Calculated properties

compound  symmetry  case  expt.  functional  remark  computed bandgap energy [eV]
SrAu2GeO4  I222  -  -  revPBE0  -  1.88
AlLaO3  #221  fixed LaFeO3 cell  unstrained AlLaO3 (R-3c): band gap = 5.6 eV (single crystal, optical measurement)  r2SCAN  -  3.83
Al2In3BP6  #156  P = 4.5 GPa  -  r²SCAN0  -  1.44
NiCo3Ti4  #38  -  -  HSE06  -  0.00
Ba2SiSSe3  #11  -  -  HSE06  -  3.33
C6H4F4Br2N2  #2  -  -  HSE06+D3  -  4.78
AlGaCdSe2TeS  #1  fixed MgGaAlSe2TeS cell  -  optB88-vdW  -  1.58
Al4Rh4Ir4CdZn3  #215  -  -  optB88-vdW  -  0.00
Sn2Cu3Co3  #47  ε_[010] = +2%, uniaxial  -  BLYP  -  0.00
SnZnRb2Te4  #121  -1.5% strain along the [001] axis, no transverse cell relaxation  -  HSE06  -  1.57
Al7GaP2As6  #6  -  -  SCAN0  -  2.98
Ta4VWMn2  P4/mmm  +3% biaxial strain in the (001) plane  -  AM05  -  0.00
CH8N4O4S  #2  P = 1.5 GPa  -  HSE06+D3(BJ)  -  7.02
NaSbS2  #15  -  band gap = 1.73 eV (monoclinic, powder, 300 K, UV-Vis diffuse reflectance)  PBEsol  -  0.36
CoFeNi2  #119  -  -  HSE06  -  0.00
C10H18Br2N4S2Sn  P-1  +2.4% uniaxial strain along [010]  -  HSE06+D3(BJ)  doubtful: the cells may differ in a second way, such as a distortion that only some of them made, so their differences needn't come from the stated change  4.61
AlRhCo  #156  -  -  HSE06  -  0.00
NbHf2Te6  #162  P-31m-type order, 33% pairs of dissimilar atoms  -  r²SCAN+D3(BJ)  -  0.00
WHfN2  #174  +0.8% (10-10) biaxial strain  -  sX-LDA  -  0.00
Sb2PTe3  Cm  on the lattice of As2PTe3  -  rVV10  -  0.00
zinc-blende SiGe  -  ε_[001] = -3.6%, uniaxial  Si0.5Ge0.5 (alloy, amorphous): optical gap = 1.45 eV (film, hydrogenated a-Si,Ge:H, about 50 at.% Ge, glow discharge, Tauc plot)  PBEsol0  -  1.11
TaYN2O  #99  P = 2.5 GPa  TaYN2O (alloy, Pnma) at ambient pressure: band gap = 2.1 eV (diffuse reflectance)  TPSSh  -  1.64
beta-MoGe2  #139  ε_[110] = +1.6%, uniaxial  unstrained MoGe2 (phase not stated): band gap = 0 eV (metallic, no gap)  N12-SX  -  0.00
SnBa3F2  #63  P = 1 GPa  -  optPBE-vdW  -  0.82